| Crystal | Symmetry | System | Functional | Remark | Result | measured |
|---|---|---|---|---|---|---|
| Rb2Sn2O5 | No. 123 | - | SevenNet-l3i5 (machine-learned potential) | - | shear modulus (VRH average) 36.78 GPa; isotropic Young's modulus in the Voigt–Reuss–Hill (VRH) scheme 94.79 GPa; C11 145.9 GPa; C12 109.9 GPa; C13 33.04 GPa; C33 88.88 GPa | - |
| CoPtNi6 | No. 123 | - | MACE-MPA-0 (machine-learned potential) | - | shear modulus (VRH average) 100.1 GPa; isotropic Young's modulus in the Voigt–Reuss–Hill (VRH) scheme 261.0 GPa; C11 309.5 GPa; C12 179.9 GPa; C13 176.6 GPa; C33 309.7 GPa | - |
| SrAl2PbO6 | No. 155 | - | PBEsol | - | theoretical density 6.965 g/cc; mean nearest-neighbour distance 1.979 angstrom; unit-cell parameter a 5.309 angstrom; c-axis lattice parameter 13.03 angstrom; mean bond length between the Pb site and its 3 nearest neighbours 2.180 angstrom | - |
| NiZnO2 | No. 115 | - | r²SCAN | not the ground state | DOS within ~0.4 eV of E_F 0.625 states/eV per atom; largest local spin magnetic moment μ_spin 1.379 Bohr magnetons | - |
| IrCuAl2 | No. 123 | -3% equibiaxial strain in (100) | PET-OMat-S (machine-learned potential) | without LO-TO splitting | highest optical phonon frequency at Γ 358 cm-1 | - |
| cubic perovskite cadmium metatitanate | No. 221 | - | SCAN | - | calculated direct band gap 1.224 eV | CdTiO3 (Pnma): band gap 2.8 eV (powder, diffuse reflectance) |
| Ca6ZnCoTi2O12 | No. 155 | - | SevenNet-l3i5 (machine-learned potential) | - | shear modulus (VRH average) 45.87 GPa; isotropic Young's modulus in the Voigt–Reuss–Hill (VRH) scheme 120.8 GPa; C11 170.3 GPa; C12 93.74 GPa; C13 55.27 GPa; C33 242.8 GPa | - |
| CuPt | No. 187 | - | WC | - | product of resistivity and electron mean free path in the ab plane 6.784 10⁻¹⁶ Ω m²; out-of-plane (c-axis) ρλ product 12.69 10⁻¹⁶ Ω m² | - |
| KTlI2 | No. 164 | - | PBE | - | minimum optical phonon frequency ω_min at the Γ point (imaginary modes negative) 32.57 cm-1; direction-averaged optical dielectric constant 3.829 | - |
| Ag3Cu3Al2 | No. 6 | - | PET-OMat-S (machine-learned potential) | without LO-TO splitting | highest optical phonon frequency at Γ 262 cm-1 | - |
| GaAs (gallium monoarsenide) | - | - | GFN1-xTB (tight binding) | - | average volume per atom 24.1 Å³/atom | volume 22.59 Å³/atom (diffraction) |
| marcasite FeS2 | Pnnm | +1.6% uniaxial strain along [001] | PBE0 | - | calculated band gap 2.83 eV | - |
| HfZrTi2Si4 | No. 6 | +2.4% equibiaxial strain in (001) | PW91 | - | DOS within ~0.2 eV of E_F 0.293 states/eV per atom | - |
| GaAlPAs | No. 25 | -0.8% uniaxial strain parallel to [010] | PBEsol | - | minimum optical phonon frequency ω_min at the Γ point (imaginary modes negative) 93.48 cm-1 | - |
| PtPd4CoSi3 | No. 6 | - | PBEsol | - | net spin moment 0.09 μB per atom | - |
| VPt3Se8 | P-3m1 | +2% uniaxial strain along [1-100], other dimensions held | PBE | - | net spin moment 0.14 μB per atom | - |